Calculated properties

With hybrid DFT (HSE06), we obtain for monoclinic CaAl₄Si₂O₁₀(OH)₂ in Cc, No. 9 a computed band gap of 6.6 eV.
Calculations on Rb2Nd(NO3)5·4H2O in Cc with hybrid DFT (HSE06) (remark: 4f levels left out) yield a computed band gap of 5.6 eV.
With r2SCAN+rVV10, we obtain for rhombohedral Na₂SrPbBr₆ in R3, No. 146 a computed band gap of 4.2 eV.
Calculations on monoclinic K₃BiHg₂O₆ in C2/m, No. 12 with DFT (r2SCAN) yield a computed band gap of 1.5 eV.
Calculations on BaSrZn10 in Pmmm with DFT (r2SCAN) yield a computed band gap of 0.0 eV.
Calculations on cubic Ti₄CoNi in F4̄3m, No. 216 with DFT (r2SCAN) yield a computed band gap of 0.0 eV.
With DFT (r2SCAN), we obtain for tetragonal Co₃Ru in I4/mmm, No. 139 a computed band gap of 0.0 eV.
With r2SCAN+rVV10, we obtain for BaAg2SnSe4 in Ama2 a computed band gap of 1.0 eV. Experimentally, BaAg2SnSe4 (I222) has a band gap of 1.42 eV (298 K, diffuse reflectance).
Calculations on monoclinic Mg₂Pd₂Au in C2/m, No. 12 with DFT (r2SCAN) yield a computed band gap of 0.0 eV.
Calculations on tetragonal Ga₂Se₂S in I4₁md, No. 109 with r2SCAN+rVV10 yield a computed band gap of 2.3 eV.
Calculations on orthorhombic C₁₁H₈N₂ in Fdd2, No. 43 with hybrid DFT (HSE06) yield a computed band gap of 3.9 eV.
With hybrid DFT (HSE06), we obtain for orthorhombic MnIn₂O₅ in Pnma, No. 62 a computed band gap of 2.6 eV.
With hybrid DFT (HSE06), we obtain for La2ScCrS6 in P21/c a computed band gap of 2.0 eV.
Calculations on rhombohedral AlAsO₃ (aluminum arsenite) in R3̄, No. 148 with hybrid DFT (HSE06) yield a computed band gap of 5.1 eV.
With hybrid DFT (HSE06), we obtain for cubic GaVF₃ in Pm3̄m, No. 221 a computed band gap of 1.8 eV.
Calculations on monoclinic Mg₅VCl₁₂ in C2/m, No. 12 with r2SCAN+U+rVV10 yield a computed band gap of 3.6 eV.